Computed values

According to rVV10, C26H8F4N4S2 in P2_1/c (at p = 1 GPa) (remark: doubtful: the cell isn't fully relaxed) has a hole effective mass (harmonic mean over directions) of 2.547 m_e. At the GGA-PBEsol level, Li2HgGeS2Se2 in Fmm2 (+2% (001) biaxial strain, out-of-plane dimension fixed) (remark: doubtful) shows a hole effective mass (harmonic mean over directions) of 0.507 m_e. At the DFT-LDA level, Ge2N2O in Cmc2_1 (+3.38% [100]/[010] shear strain) (remark: doubtful) shows a hole effective mass (harmonic mean over directions) of 1.497 m_e. At the LAK level, silver indium diselenide (AgInSe2) in P4_2/m (+1% [100] uniaxial strain, lateral dimensions fixed) shows a hole effective mass (harmonic mean over directions) of 1.133 m_e. At the r²SCAN level, Y4LaIn3O12 in P-1 (remark: doubtful) shows a hole effective mass (harmonic mean over directions) of 2.204 m_e. At the optB88-vdW level, Sr3Al3Si2SbO14 in P321 (remark: doubtful) shows a hole effective mass (harmonic mean over directions) of 4.707 m_e. At the GGA-PBEsol level, LaHfBiO6 in P312 (remark: doubtful) shows a hole effective mass (harmonic mean over directions) of 3.575 m_e. According to r²SCAN, KMgSbBr2Cl4 in C2 (remark: doubtful) has a hole effective mass (harmonic mean over directions) of 2.834 m_e. According to DFT-LDA, Hg3Cd5S7Se in P3m1 (lattice fixed to that of Hg3Zn5S7Se) has a hole effective mass (harmonic mean over directions) of 0.206 m_e. At the vdW-DF-cx level, Sr2BiTaO6 in Fm-3m (on the lattice of Ba2BiTaO6) shows a hole effective mass (harmonic mean over directions) of 0.359 m_e. According to mBEEF, TlInCl6 in C2 (-1.2% biaxial strain parallel to (001)) (remark: doubtful) has a hole effective mass (harmonic mean over directions) of 2.495 m_e. According to r²SCAN, Mg4CdHgTe6 in P1 has a hole effective mass (harmonic mean over directions) of 0.365 m_e. According to PBEsol+SOC, UBi2O6 in P-3m1 (+2% biaxial strain parallel to (0001)) has a hole effective mass (harmonic mean over directions) of 1.728 m_e, an E_strain of 7.979 meV/atom and an avg. in-plane stress (+ = tension) of 4.545 GPa. At the GAM level, MgPbP2 in I-42d (under uniaxial strain of +1.6% in the [001] direction) shows a hole effective mass (harmonic mean over directions) of 0.228 m_e, a median energy of optical excitations of 2.797 eV, an E_strain of 0.989 meV/atom and a uniaxial stress (tension positive) of 0.772 GPa. At the TASK level, CH4N2O in P2_12_12 shows a hole effective mass (harmonic mean over directions) of 3.163 m_e. At the r2SCAN+rVV10 level, La2CF2 in R-3m (remark: doubtful) shows a hole effective mass (harmonic mean over directions) of 1.972 m_e. According to GLLB-SC, BiTeF in P63mc has a hole effective mass (harmonic mean over directions) of 0.444 m_e. At the DFT-LDA level, C4H6N4O3S2 in P-1 (at 3 GPa) (remark: doubtful) shows a hole effective mass (harmonic mean over directions) of 4.252 m_e. According to r²SCAN, Ge4RuP4 in P1 has a hole effective mass (harmonic mean over directions) of 1.066 m_e. At the rVV10 level, C3H5N9 in P-1 (at p = 1.5 GPa) (remark: doubtful) shows a hole effective mass (harmonic mean over directions) of 4.873 m_e. At the MGGAC level, HgInTeI in P3m1 (+1.6% biaxial strain in the (0001) plane) shows a hole effective mass (harmonic mean over directions) of 0.397 m_e. According to GLLB-SC, chalcopyrite copper gallium telluride (+1% [110] uniaxial strain, lateral dimensions fixed) has a hole effective mass (harmonic mean over directions) of 0.163 m_e. When CuGaTe2 (I-42d) is measured, the hole mass is 0.65 m_e (powder, doped, 300 K, density-of-states mass from measured Seebeck and Hall data). According to r²SCAN, MgZnO2 in Cm (-1.6% biaxial strain in the (001) plane) (remark: doubtful) has a hole effective mass (harmonic mean over directions) of 1.113 m_e. At the WC level, BaSrAl4O8 in P-31m shows a hole effective mass (harmonic mean over directions) of 2.222 m_e. According to r2SCAN+D3(BJ), C16H4Cl4N4 in P-1 (at 4 GPa) (remark: doubtful) has a hole effective mass (harmonic mean over directions) of 1.949 m_e. At the mBJ level, Ag2Bi2ZrO4Se2 in I4/mmm (+1.5% (001) biaxial strain, out-of-plane dimension fixed) shows a hole effective mass (harmonic mean over directions) of 0.781 m_e. According to r²SCAN, ZnIn2S2TeSe in P1 has a hole effective mass (harmonic mean over directions) of 0.337 m_e and a median energy of optical excitations of 5.227 eV. At the AM05+U level, Pb4MgS2Se3 in R-3m shows a hole effective mass (harmonic mean over directions) of 0.131 m_e. According to HSE, Na2CdZnF6 in Fm-3m (remark: doubtful) has a hole effective mass (harmonic mean over directions) of 0.988 m_e. According to GGA-PBEsol, ordered Sn0.5Si0.5O2 in P312 (+3% (0001) biaxial strain, out-of-plane dimension fixed) (remark: doubtful) has a hole effective mass (harmonic mean over directions) of 4.433 m_e. According to r2SCAN+D3(BJ), C4H8N2O3 in P2_1 (at p = 1 GPa) has a hole effective mass (harmonic mean over directions) of 2.270 m_e. At the HSE06+D3 level, C8H8O2Se2 in P-1 (lattice fixed to that of C8H8O2S2) (remark: doubtful) shows a hole effective mass (harmonic mean over directions) of 2.453 m_e.